First-principles data

At the EAM (force field) level, hexagonal Ag3 Pd1 (space group P-6m2, no. 187) shows a Hill-averaged shear modulus GH of 34.99 GPa, an aggregate Young's modulus Y (VRH) of 95.12 GPa, a stiffness matrix element C11 of 170.1 GPa, a stiffness matrix element C12 of 99.35 GPa, a stiffness matrix element C13 of 71.98 GPa and a stiffness matrix element C33 of 188.3 GPa.
According to PET-OMat-S+D3(BJ) (machine-learned potential), 1T-HfSe2 (space group P-3m1) has a Hill-averaged shear modulus GH of 28.67 GPa, an aggregate Young's modulus Y (VRH) of 69.32 GPa, a stiffness matrix element C11 of 123.2 GPa, a stiffness matrix element C12 of 27.44 GPa, a stiffness matrix element C13 of 11.38 GPa and a stiffness matrix element C33 of 49.63 GPa.
According to MACE-MPA-0 (machine-learned potential), AgInAsCl (space group R3m) has a Hill-averaged shear modulus GH of 11.08 GPa, an aggregate Young's modulus Y (VRH) of 30.12 GPa, a stiffness matrix element C11 of 55.27 GPa, a stiffness matrix element C12 of 25.86 GPa, a stiffness matrix element C13 of 23.90 GPa and a stiffness matrix element C33 of 63.87 GPa.
According to PET-OMat-S (machine-learned potential), cubic gallium arsenide (space group Pa-3, no. 205) (lattice parameters set to InAs values) has a Hill-averaged shear modulus GH of 23.94 GPa, an aggregate Young's modulus Y (VRH) of 48.45 GPa, a stiffness matrix element C11 of 51.14 GPa, a stiffness matrix element C12 of -0.77 GPa, a stiffness matrix element C44 of 22.69 GPa and a VRH Poisson's ratio of 0.012. Experimentally, unstrained GaAs (F-43m) has a Poisson's ratio of 0.244 (isotropic average of measured elastic constants). Experimentally, unstrained GaAs (phase not stated) has a shear modulus of 46.6 GPa (isotropic average). Experimentally, unstrained GaAs (zincblende, F-43m) has a Young's modulus of 120 GPa.
According to PBE+D3(BJ), hexagonal germanium dioxide has a Hill-averaged shear modulus GH of 27.46 GPa, an aggregate Young's modulus Y (VRH) of 68.16 GPa, a stiffness matrix element C11 of 66.53 GPa, a stiffness matrix element C12 of 24.08 GPa and a stiffness matrix element C13 of 28.02 GPa. Experimentally, GeO2 (P3121) has a C11 of 64 GPa (single crystal, Brillouin scattering), a C12 of 22 GPa (single crystal, Brillouin scattering) and a C13 of 32 GPa (single crystal, Brillouin scattering). Experimentally, GeO2 (amorphous, glass) has a Young's modulus of 43.3 GPa. Experimentally, GeO2 (rutile, P42/mnm) has a shear modulus of 150.9 GPa (293 K, Hill average of single-crystal elastic constants, ultrasonic pulse).
At the revPBE+D3(BJ) level, zinc-blende magnesium telluride shows a Hill-averaged shear modulus GH of 10.71 GPa, an aggregate Young's modulus Y (VRH) of 29.45 GPa, a stiffness matrix element C11 of 47.12 GPa, a stiffness matrix element C12 of 35.19 GPa and a stiffness matrix element C44 of 15.85 GPa.
According to PET-OMAD-S (machine-learned potential), CdZn2O3 (space group P3m1) has a Hill-averaged shear modulus GH of 29.18 GPa, an aggregate Young's modulus Y (VRH) of 81.18 GPa, a stiffness matrix element C11 of 165.3 GPa, a stiffness matrix element C12 of 96.59 GPa, a stiffness matrix element C13 of 94.99 GPa and a stiffness matrix element C33 of 222.2 GPa.
According to PBEsol+D3(BJ), Ge3As4 (space group P-43m) (remark: doubtful) has a Hill-averaged shear modulus GH of 22.09 GPa, an aggregate Young's modulus Y (VRH) of 59.23 GPa, a stiffness matrix element C11 of 84.42 GPa, a stiffness matrix element C12 of 50.55 GPa, a stiffness matrix element C44 of 26.40 GPa and a VRH Poisson's ratio of 0.340.